Formula & Symmetry & Case & Functional & Remark & Result & measured \\
\hline
TaCu2 & #139 & - & GGA-PBEsol & - & average DOS within approximately ±0.2 eV of the Fermi level 0.774 states/eV per atom; ⟨v_F⟩ 5.517 10⁵ m/s; G_VRH 55.34 GPa; polycrystalline Young's modulus (Hill) 150.9 GPa; elastic stiffness coefficient c11 230.3 GPa; elastic stiffness coefficient c12 161.6 GPa & - \\
TiCu3 & Pmmn & -3% uniaxial strain along [010] & WC & - & average DOS within approximately ±0.2 eV of the Fermi level 0.675 states/eV per atom & - \\
Ti4Fe & #87 & at 12 GPa & HSE & - & average DOS within approximately ±0.2 eV of the Fermi level 0.798 states/eV per atom & - \\
Mg4YSc3Ir2 & Amm2 & - & vdW-DF-cx & - & average DOS within approximately ±0.2 eV of the Fermi level 0.519 states/eV per atom & - \\
ordered PbSn0.5Si0.5As2 & #82 & on the lattice of Cd2SnSiAs4 & r²SCAN & - & average DOS within approximately ±0.2 eV of the Fermi level 0.241 states/eV per atom & - \\
L21 TaCo2Al & - & -2.25% uniaxial strain along [110] & PBEsol+SOC & - & average DOS within approximately ±0.2 eV of the Fermi level 0.510 states/eV per atom; maximum atom-resolved spin moment 0.943 μB; largest orbital moment magnitude on any atom 0.053 μB & unstrained TaCo2Al (Fm-3m): ordered moment = 0.75 μB (for Co) \\
MoNi2Cu & P4/mmm & - & r²SCAN & - & average DOS within approximately ±0.2 eV of the Fermi level 0.693 states/eV per atom; intraband plasma frequency ω_p (isotropic average) 5.681 eV; intraband plasma energy for polarisation parallel to the basal plane 5.829 eV; intraband plasma energy for polarisation parallel to the c axis 5.373 eV; (ρλ)_avg over directions 8.692 10⁻¹⁶ Ω m²; ρλ perpendicular to the c-axis 8.454 10⁻¹⁶ Ω m² & - \\
RuPdP & #129 & - & r²SCAN & - & average DOS within approximately ±0.2 eV of the Fermi level 0.631 states/eV per atom; intraband plasma frequency ω_p (isotropic average) 4.413 eV; intraband plasma energy for polarisation parallel to the basal plane 4.583 eV; intraband plasma energy for polarisation parallel to the c axis 4.051 eV; (ρλ)_avg over directions 11.53 10⁻¹⁶ Ω m²; ρλ perpendicular to the c-axis 11.33 10⁻¹⁶ Ω m² & - \\
HfNbMo3 & #160 & on the lattice of TaNbMo3 & HSE & - & average DOS within approximately ±0.2 eV of the Fermi level 0.502 states/eV per atom & - \\
Nb3TiRh2 & #99 & on the lattice of Hf3TiRh2 & optB88-vdW & - & average DOS within approximately ±0.2 eV of the Fermi level 1.379 states/eV per atom & - \\
Pt2CuAs & #225 & - & r²SCAN & - & average DOS within approximately ±0.2 eV of the Fermi level 0.605 states/eV per atom; ⟨v_F⟩ 5.367 10⁵ m/s; intraband plasma frequency ω_p (isotropic average) 6.477 eV; (ρλ)_avg over directions 7.960 10⁻¹⁶ Ω m² & - \\
MoCu2 & P6/mmm & - & GGA-PBEsol & - & average DOS within approximately ±0.2 eV of the Fermi level 0.859 states/eV per atom; ⟨v_F⟩ 2.933 10⁵ m/s; G_VRH 91.37 GPa; polycrystalline Young's modulus (Hill) 239.7 GPa; elastic stiffness coefficient c11 344.6 GPa; elastic stiffness coefficient c12 142.9 GPa & - \\
TiCoIrAl & Pmmm & - & LDA & doubtful: the run may have ended in a false, metastable or unconverged electronic or spin state & average DOS within approximately ±0.2 eV of the Fermi level 0.869 states/eV per atom; ⟨v_F⟩ 2.645 10⁵ m/s; maximum atom-resolved spin moment 0.000 μB & - \\
MgZr2N & #166 & - & MS-PBEl & - & average DOS within approximately ±0.2 eV of the Fermi level 0.693 states/eV per atom; ⟨v_F⟩ 3.157 10⁵ m/s & - \\
L12 NbRu3 & #221 & - & r²SCAN+SOC & - & average DOS within approximately ±0.2 eV of the Fermi level 1.052 states/eV per atom & - \\
Ta2Nb4CN2 & C2 & - & r²SCAN+SOC & - & average DOS within approximately ±0.2 eV of the Fermi level 0.307 states/eV per atom & - \\
ordered CdS0.5Se0.5 & #141 & +0.75% biaxial strain in the (001) plane & GGA-PBEsol & - & average DOS within approximately ±0.2 eV of the Fermi level 0.234 states/eV per atom; energy relative to the unstrained structure 1.027 meV per atom; half-trace of the in-plane stress tensor (compression negative) 1.014 GPa & - \\
YGa & Cmcm & - & GGA-PBEsol & - & average DOS within approximately ±0.2 eV of the Fermi level 0.858 states/eV per atom; ⟨v_F⟩ 2.977 10⁵ m/s; G_VRH 45.61 GPa; polycrystalline Young's modulus (Hill) 113.3 GPa; Poisson's ratio (Hill) 0.242; polycrystalline longitudinal sound velocity 4.853 km s⁻¹ & - \\
PbWF6 & #225 & - & rSCAN & doubtful: the average over energy may be far from the value at the Fermi level itself, and can even change the other way & average DOS within approximately ±0.2 eV of the Fermi level 1.990 states/eV per atom & - \\
Sc3GeO & #221 & on the lattice of Sc3SnO & WC & - & average DOS within approximately ±0.2 eV of the Fermi level 1.030 states/eV per atom & - \\
AgIr2Sn2 & #164 & - & r²SCAN+SOC & - & average DOS within approximately ±0.2 eV of the Fermi level 0.494 states/eV per atom & - \\
YSi2 (yttrium disilicide) & #191 & +1.2% shear strain between [0001] and [1-100] & LDA & - & average DOS within approximately ±0.2 eV of the Fermi level 0.582 states/eV per atom; ⟨v_F⟩ 6.991 10⁵ m/s & - \\
LaScOs & P4/nmm & - & HSE & - & average DOS within approximately ±0.2 eV of the Fermi level 0.512 states/eV per atom & - \\
Sc2ZnAl & #51 & - & HSE & - & average DOS within approximately ±0.2 eV of the Fermi level 0.470 states/eV per atom & - \\
Cu2NiAl3 & #123 & - & r²SCAN+rVV10 & - & average DOS within approximately ±0.2 eV of the Fermi level 0.207 states/eV per atom & - \\
Ru3AlNi2 & P3m1 & - & GGA-PBEsol & - & average DOS within approximately ±0.2 eV of the Fermi level 0.827 states/eV per atom & - \\
CoAlSi & #11 & - & optB86b-vdW & - & average DOS within approximately ±0.2 eV of the Fermi level 0.496 states/eV per atom & - \\
RuPd5 & #189 & +3% uniaxial strain along [11-20] & r²SCAN & - & average DOS within approximately ±0.2 eV of the Fermi level 1.847 states/eV per atom; energy relative to the unstrained structure 6.820 meV per atom; uniaxial stress σ (positive in tension) 4.733 GPa & - \\
W5Ti3 & #6 & - & HSEsol & - & average DOS within approximately ±0.2 eV of the Fermi level 0.678 states/eV per atom & - \\
RuGe2 & #12 & +1% uniaxial strain along [100] & BLYP & - & average DOS within approximately ±0.2 eV of the Fermi level 0.321 states/eV per atom; energy relative to the unstrained structure 0.835 meV per atom; uniaxial stress σ (positive in tension) 1.785 GPa & - \\
HfIr2Ga & I4/mmm & - & HSE12s & - & average DOS within approximately ±0.2 eV of the Fermi level 0.174 states/eV per atom; ⟨v_F⟩ 10.81 10⁵ m/s & - \\
Nb (niobium metal) & #70 & +0.75% biaxial strain in the (010) plane & WC & - & average DOS within approximately ±0.2 eV of the Fermi level 1.108 states/eV per atom; ⟨v_F⟩ 5.574 10⁵ m/s & - \\